First-principles data

Formula, Symmetry, System, Theory, Remark, Result, experimental value
orthorhombic N (nitrogen), #71, pressurized to 3 GPa, r2SCAN+D3(BJ), doubtful: two programs disagree under rev-vdW-DF2, c-axis lattice parameter 4.370 Å, -
trigonal RbCdSbF6, #149, -, r²SCAN, doubtful: two programs disagree under PBEsol, c-axis lattice parameter 5.731 Å, -
rhombohedral SrMgAsI, #166, -, r2SCAN+D3(BJ), doubtful, c-axis lattice parameter 44.09 Å, -
trigonal CsTlZrF6, #149, -, r²SCAN, doubtful: two programs disagree under PBEsol, c-axis lattice parameter 5.589 Å, -
rhombohedral ZnSiN2 (zinc silicon nitride), #166, under uniaxial strain of -0.5% in the [11-20] direction, r²SCAN, -, c-axis lattice parameter 14.92 Å; crystal density 5.906 g/cm3; ⟨dNN⟩ 1.980 Å; shortest Si–X distance (X in the first shell) 1.909 Å; maximum distance from Si to its first-shell neighbors 1.920 Å; ⟨ε⊥⟩ 0.103 %, -
rhombohedral CaHgO2, #166, under uniaxial strain of +1.5% in the [11-20] direction, HSE06, -, c-axis lattice parameter 18.73 Å; crystal density 6.367 g/cm3; ⟨dNN⟩ 2.075 Å; shortest Ca–X distance (X in the first shell) 2.378 Å; maximum distance from Ca to its first-shell neighbors 2.392 Å; ⟨ε⊥⟩ -0.323 %, -
rhombohedral GaAlN2, #166, under uniaxial strain of +1.6% in the [11-20] direction, r²SCAN, -, c-axis lattice parameter 14.30 Å; crystal density 5.809 g/cm3; ⟨dNN⟩ 2.036 Å; shortest N–X distance (X in the first shell) 2.022 Å; maximum distance from N to its first-shell neighbors 2.116 Å; ⟨ε⊥⟩ -0.287 %, -
CaCu5-type SrPt5, -, -1.2% equibiaxial strain in (10-10), r²SCAN, -, c-axis lattice parameter 4.306 Å; crystal density 15.93 g/cm3; ⟨dNN⟩ 2.742 Å; shortest Sr–X distance (X in the first shell) 3.127 Å; maximum distance from Sr to its first-shell neighbors 3.487 Å; strain perpendicular to the (10-10) plane 1.280 %, "unstrained SrPt5 (Cu5Ca type, P6/mmm): density 16.14 g/cm³; unstrained SrPt5 (P6/mmm): a = 5.39, c = 4.37 Å (quoted from Pearson's handbooks)"
trigonal TiSnTaSe6, #156, +2% equibiaxial strain in (10-10), r2SCAN+D3(BJ), -, c-axis lattice parameter 18.87 Å; crystal density 6.266 g/cm3; ⟨dNN⟩ 2.610 Å; shortest Ta–X distance (X in the first shell) 2.614 Å; maximum distance from Ta to its first-shell neighbors 2.631 Å; strain perpendicular to the (10-10) plane -0.653 %, -
Cs4Sn3PbSb4, P3m1, -0.8% biaxial strain in the (10-10) plane, HSE06, -, c-axis lattice parameter 7.008 Å; crystal density 5.263 g/cm3; ⟨dNN⟩ 3.214 Å; shortest Pb–X distance (X in the first shell) 3.001 Å; maximum distance from Pb to its first-shell neighbors 3.014 Å; strain perpendicular to the (10-10) plane 0.606 %, -
rhombohedral Zn2SnSiO6, #146, +1.2% equibiaxial strain in (11-20), r²SCAN, -, c-axis lattice parameter 13.41 Å; crystal density 6.242 g/cm3; ⟨dNN⟩ 1.865 Å; shortest O–X distance (X in the first shell) 1.784 Å; maximum distance from O to its first-shell neighbors 2.045 Å; strain perpendicular to the (11-20) plane -0.926 %, -
tetragonal Ta3In, #123, +2.4% equibiaxial strain in (100), r²SCAN, -, c-axis lattice parameter 6.511 Å; crystal density 14.25 g/cm3; ⟨dNN⟩ 2.884 Å; shortest Ta–X distance (X in the first shell) 2.843 Å; maximum distance from Ta to its first-shell neighbors 3.513 Å; strain perpendicular to the (100) plane -2.376 %, -